Simulation summary

Cl1 F3 Ge1 in #36, pressure: 3 GPa by LDA → average electron effective mass 0.53 m0
Ga5 Pt1 U1 in #123 by HSE06 (remark: not the ground state; doubtful) → maximum local spin moment 1.901 μ_B; vs experiment: ordered moment = 0.24 μB (for U, neutron diffraction)
C20H28I2O4 in #14 by rVV10 (remark: doubtful) → lattice parameter along the a axis 7.232 Å, c-axis length 10.78 Å
Ga1 O12 V3 Y4 in #2 by MACE-MPA-0 (machine-learned potential) (remark: without LO-TO splitting) → highest Γ-point phonon frequency 695 cm⁻¹
Al2 Co1 Ru2 in #44 by PBEsol+DMFT → largest persistent d-electron local moment in the paramagnet 0.251 μ_B, maximum short-time (τ = 0) d-shell moment 1.548 μ_B, quasiparticle mass enhancement 1.321
Ba2 Fe1 Pt1 Zn6 in #225, pressure: 8 GPa by PBEsol → near-Fermi-level density of states (DOS, window half-width ≈ 0.2 eV) 0.483 states/eV per atom
Co1 Ga4 Pd3 Sr2 in #115 by mBEEF (remark: doubtful: it includes the strain energy of another functional's geometry) → ΔHf -0.70 eV/atom
Co1 Fe4 Mn3 in #10, pressure: 5 GPa by MACE-MPA-0 (machine-learned potential) → average volume per atom 10.9 Å³/atom